{"formula": "Al₅NaGe", "sg": "Cmcm, No. 63", "xc": "r²SCAN+rVV10", "atomic volume [Å^3/atom]": 19.8}
{"formula": "In₂Rh", "sg": "P4/mmm, No. 123", "xc": "r2SCAN", "atomic volume [Å^3/atom]": 21.1}
{"formula": "RhBiO₃", "sg": "R3c, No. 161", "xc": "r2SCAN", "atomic volume [Å^3/atom]": 12.4}
{"formula": "TlMn₂AsSe", "sg": "I4mm, No. 107", "xc": "r²SCAN+rVV10", "atomic volume [Å^3/atom]": 23.5}
{"formula": "Li₂SbTe₉", "sg": "P-3m1, No. 164", "xc": "r²SCAN+rVV10", "atomic volume [Å^3/atom]": 29.8}
{"formula": "Rb3LuGe3O9", "sg": "Pnma", "xc": "r2SCAN", "atomic volume [Å^3/atom]": 18.0}
{"formula": "CrHgF₈", "sg": "P-1, No. 2", "xc": "r²SCAN+rVV10", "atomic volume [Å^3/atom]": 13.0}
{"formula": "ReW₂B₁₂", "sg": "Cmcm, No. 63", "xc": "r2SCAN", "atomic volume [Å^3/atom]": 8.2}
{"formula": "Mg₂Sr₂P₂Te", "sg": "R-3m, No. 166", "xc": "r²SCAN+rVV10", "atomic volume [Å^3/atom]": 26.7}
{"formula": "Al₂LaGe₂", "sg": "P-3m1, No. 164", "xc": "r2SCAN", "atomic volume [Å^3/atom]": 22.5, "observed": "volume = 22.43 Å³/atom (diffraction)"}
{"formula": "Zr₂BiTlCl₄", "sg": "P-6m2, No. 187", "xc": "r²SCAN+rVV10", "atomic volume [Å^3/atom]": 25.1}
{"formula": "Ca3Zn2As2H4", "sg": "R-3m", "xc": "r2SCAN", "atomic volume [Å^3/atom]": 17.0}